At the PBE+D3(BJ) level, tetragonal Rb$_{5}$PI$_{2}$ [P4/mmm, tetragonal] (at 0.5 GPa) shows a change in volume of -6.641 %.
At the DFT-PBEsol level, hexagonal BiAs (bismuth arsenide) [P6$_{3}$mc, hexagonal] shows a volume of 33.5 Å³/atom.
At the DFT-PBEsol level, trigonal PbSi$_{4}$C$_{5}$ [P3m1, trigonal] shows a density of 5.374 g/cm³, a mean distance to the nearest neighbour of 1.908 Å, a lattice constant a of 3.197 Å, a lattice constant c of 13.25 Å and a mean distance from the Pb site to its 4 nearest neighbours of 2.164 Å.
According to DFT (LDA), InN (indium nitride) (remark: doubtful) has a shear modulus (Hill average) of 54.77 GPa, a Young's modulus (Hill average) of 146.0 GPa, an elastic constant C11 of 225.8 GPa, an elastic constant C12 of 118.4 GPa, an elastic constant C13 of 96.84 GPa and an elastic constant C33 of 237.5 GPa. In the lab, InN (P63mc) shows a C12 of 104 GPa (298 K). In the lab, InN (P63mc) shows a C11 of 225 GPa (film, grazing-incidence inelastic x-ray scattering), a C13 of 108 GPa (film, grazing-incidence inelastic x-ray scattering) and a C33 of 265 GPa (film, grazing-incidence inelastic x-ray scattering).
At the DFT-PBEsol level, rock-salt YTe [Fm$\bar{3}$m, cubic] shows a density of states within about 0.2 eV of the Fermi level of 0.564 states/eV per atom, a mean Fermi velocity of 7.948 10⁵ m/s, a shear modulus (Hill average) of 25.37 GPa, a Young's modulus (Hill average) of 67.87 GPa, an elastic constant C11 of 179.7 GPa and an elastic constant C12 of 14.60 GPa.
At the DFT-PBE level, trigonal Sc$_{2}$YN$_{3}$ (scandium yttrium nitride) [P$\bar{3}$m1, trigonal] shows a volume of 12.6 Å³/atom.
According to SCAN, tetragonal Sn$_{5}$MgO$_{6}$ (tin magnesium oxide) [P4mm, tetragonal] (+2.25% biaxial strain in the (001) plane) has a calculated smallest direct gap of 1.698 eV.
According to DFT (r2SCAN), a 2D sheet of ZrTiSnSe$_{6}$ (zirconium titanium tin selenide) (-1.2% biaxial strain in its plane) has a mean distance to the nearest neighbour of 2.599 Å, a height between the outermost atoms of 3.327 Å, a shortest distance from Se to its first shell of neighbours of 2.489 Å and a longest distance from Se to its first shell of neighbours of 2.810 Å.
At the r2SCANh level, rhombohedral ScGaO$_{3}$ (scandium gallium oxide) [R3c, rhombohedral] shows a calculated smallest direct gap of 5.580 eV.
According to DFT (LDA), cubic Tl$_{2}$TeCl$_{6}$ [Fm$\bar{3}$m, cubic] (+0.75% biaxial strain in the (001) plane) has a density of 5.403 g/cm³, a mean distance to the nearest neighbour of 2.712 Å, a shortest distance from Te to its first shell of neighbours of 2.503 Å, a longest distance from Te to its first shell of neighbours of 2.510 Å and a strain normal to the (001) plane of -0.848 %.
According to BLYP, monoclinic ordered Cd$_{0.25}$Zn$_{0.75}$O [Pm, monoclinic] (-1.5% biaxial strain in the (001) plane) has an energy relative to the unstrained cell of 3.032 meV/atom and a mean in-plane stress, positive in tension of -2.337 GPa.
According to PET-OMat-S (machine-learned potential), tetragonal CuMnAs has a formation energy of -0.02 eV/atom.
At the HSE06@PBE level, a sheet of TlGaTe2 (+1.5% uniaxial strain in its plane, at right angles to a shortest lattice vector, other dimensions held) shows a calculated smallest direct gap of 1.228 eV.
According to DFT-PBEsol, orthorhombic CoAgSi$_{2}$ (cobalt silver silicide) [Pmn2$_{1}$, orthorhombic] (at 6 GPa) has a volume of 13.2 Å³/atom.
At the DFT-PBEsol level, Al (at 8 GPa) shows a density of states within about 0.2 eV of the Fermi level of 0.365 states/eV per atom, a mean Fermi velocity of 14.71 10⁵ m/s, a Drude plasma energy (mean over directions) of 12.41 eV and a resistivity times mean free path, ρλ (mean over directions) of 5.038 10⁻¹⁶ Ω m². When Al (Fm-3m) at ambient pressure is measured, the plasma energy is 14.76 eV (Drude fit to measurements, epsilon infinity taken as 1) and the product of resistivity and mean free path is 7.6 10⁻¹⁶ Ω m² (single crystal, by Fuchs' model, residual resistivity against thickness).
According to PET-MAD-S 1.6 (machine-learned potential), monoclinic In$_{2}$BPSb$_{2}$ [C2/m, monoclinic] has a formation energy of 0.20 eV/atom.
At the DFT (r2SCAN) level, inverse spinel Fe$_{3}$O$_{4}$ shows a magnetic moment of 0.57 μB/atom. As measured, Fe3O4 (Fd-3m) has a saturation moment per atom of 0.6 μB (0 K).
According to MACE-MPA-0 (machine-learned potential), tetragonal Pb$_{2}$ZrRuO$_{6}$ (lead zirconium ruthenium oxide) [P4/mmm, tetragonal] (remark: without LO-TO splitting) has a highest zone-center phonon of 694 cm-1.
At the rSCAN level, orthorhombic TiSiCSn [Pmm2, orthorhombic] shows a calculated band gap of 0.00 eV.
According to DFT-PBEsol, tetragonal Mn$_{3}$Co$_{3}$GaGe (manganese cobalt gallium germanide) [P4mm, tetragonal] (-2% uniaxial strain along [001]) has a density of states within about 0.2 eV of the Fermi level of 0.869 states/eV per atom, a spin polarisation near the Fermi level of 6.59 %, a largest spin moment on one atom of 2.238 μB, an energy relative to the unstrained cell of 0.504 meV/atom and a uniaxial stress, positive in tension of -0.603 GPa.
According to DFT-PBEsol, trigonal GaAlNAs [P3m1, trigonal] (on the lattice of GaAlNP) has a mean distance to the nearest neighbour of 2.065 Å and a mean distance from the As site to its 4 nearest neighbours of 2.320 Å.
According to PBE+D3(BJ), rock-salt CaS [Fm-3m] has a volume of 22.4 Å³/atom. In the lab, it shows a volume of 23.03 Å³/atom (diffraction).
At the MACE-MPA-0 (machine-learned potential) level, trigonal CuZn$_{5}$O$_{6}$ (copper zinc oxide) [P3m1, trigonal] shows a lowest optical phonon at the zone centre (negative if imaginary) of 41.51 cm⁻¹.
According to rev-vdW-DF2, hexagonal NbSbBr [P$\bar{6}$m2, hexagonal] (-1% biaxial strain in the (0001) plane) has a density of states within about 0.2 eV of the Fermi level of 0.686 states/eV per atom, an energy relative to the unstrained cell of 2.110 meV/atom and a mean in-plane stress, positive in tension of -1.408 GPa.
According to MACE-MPA-0 (machine-learned potential), orthorhombic Ga$_{3}$AlP$_{2}$Bi$_{2}$ [Amm2, orthorhombic] (remark: doubtful: it relaxed to a cell whose proportions differ from the given one's by over 8%; without LO-TO splitting) has a highest zone-center phonon of 381 cm-1.
At the DFT (LDA) level, CsKHCl [P4mm] (+2.4% uniaxial strain along [001]) shows an electron effective mass of 0.83 m_e.
At the DFT-PBEsol level, orthorhombic Ag$_{3}$Sb (silver antimonide) [Pmmn, orthorhombic] shows a longest distance from Sb to its first shell of neighbours of 3.056 Å.
At the MACE-MPA-0+D3(BJ) (machine-learned potential) level, monoclinic ordered CoGe$_{0.5}$Si$_{0.5}$ [P2$_{1}$, monoclinic] (+0.75% uniaxial strain along [100]) shows an energy relative to the unstrained cell of 0.575 meV/atom and a uniaxial stress, positive in tension of 2.167 GPa.
According to DFT-PBE, tetragonal ordered Si$_{0.75}$Ge$_{0.25}$ [P$\bar{4}$m2, tetragonal] has a density of 3.080 g/cm³, a mean distance to the nearest neighbour of 2.386 Å, a lattice constant a of 3.912 Å, a lattice constant c of 5.526 Å and a mean distance from the Ge site to its 4 nearest neighbours of 2.414 Å.
At the DFT (LDA) level, KBr [Pm-3m] (at 4 GPa) (remark: without LO-TO splitting) shows a highest zone-center phonon of 146 cm-1. In the lab, KBr (Fm-3m) shows a highest zone-centre phonon of 115 cm⁻¹ (film, far-infrared transmission).
At the PET-OMat-S (machine-learned potential) level, hexagonal La2O3 [P-3m1] (+1.5% biaxial strain in the (10-10) plane) shows a volume of 16.8 Å³/atom. When unstrained La2O3 (Ia-3) is measured, the volume is 18.62 Å³/atom (diffraction).
According to DFT-PBEsol, rock-salt CdS (remark: doubtful: the gap is so narrow that the bands may be crossed or inverted) has a calculated band gap of 0.12 eV. As measured, CdS (phase not stated) has a band gap of 2.4 eV (direct, bulk).